DFT results

r²SCAN run on InS (indium monosulfide) (Pnnm, No. 58), biaxially strained by -4.5% in the (010) plane finished: cell volume per atom = 23 Å3/atom [expt.: unstrained InS (Pnnm): volume = 23.29 Å³/atom (diffraction)]
r2SCAN+D3(BJ) run on InGaAlAs3 (P3m1), -3% uniaxial strain along [0001] finished: cell volume per atom = 24 Å3/atom
optB88-vdW run on CaMn2O8 (P-3m1, No. 164) finished: cell volume per atom = 14 Å3/atom
r²SCAN run on InAlN2 (I-42d, No. 122), [001] axis strained uniaxially by -1% finished: cell volume per atom = 13 Å3/atom
BLYP run on SrNi2In3 (P6/mmm, No. 191) finished: cell volume per atom = 23 Å3/atom
HSE06+D3(BJ) run on HfTe2Se (P21/m, No. 11) finished: cell volume per atom = 25 Å3/atom
MACE-MPA-0 (machine-learned potential) run on LaYGaSn (Amm2, No. 38) finished: cell volume per atom = 28 Å3/atom
r2SCAN+D3(BJ)-ATM+SOC run on RbCdCl3 (rubidium cadmium chloride) (P63/mmc, No. 194), biaxially strained by -0.75% in the (10-10) plane finished: cell volume per atom = 28 Å3/atom [expt.: unstrained RbCdCl3 (Pnma): volume = 26.90 Å³/atom (diffraction)]
r2SCAN+D3(BJ)-ATM run on Sc2Ag3 (I4/mmm, No. 139) finished: cell volume per atom = 19 Å3/atom
WC run on chalcopyrite ZnSiP2 (I-42d), at 2.5 GPa finished: cell volume per atom = 18 Å3/atom
GFN1-xTB (tight binding) run on SnGe (C2/m, No. 12) finished: cell volume per atom = 28 Å3/atom
HSE06 run on chalcopyrite copper gallium sulfide finished: cell volume per atom = 19 Å3/atom [expt.: volume = 18.75 Å³/atom (diffraction)]
optPBE-vdW run on GeSb2Se2Te2 (R-3m, No. 166), biaxially strained by +2% in the (10-10) plane finished: cell volume per atom = 29 Å3/atom
HSE06 run on Cd2Pb2SeTe3 (R3m) finished: cell volume per atom = 39 Å3/atom
PET-OMat-S (machine-learned potential) run on CaZn2GaSi (I4mm) finished: cell volume per atom = 19 Å3/atom
mBEEF run on Sr2CdO3 (P-3m1, No. 164) finished: cell volume per atom = 16 Å3/atom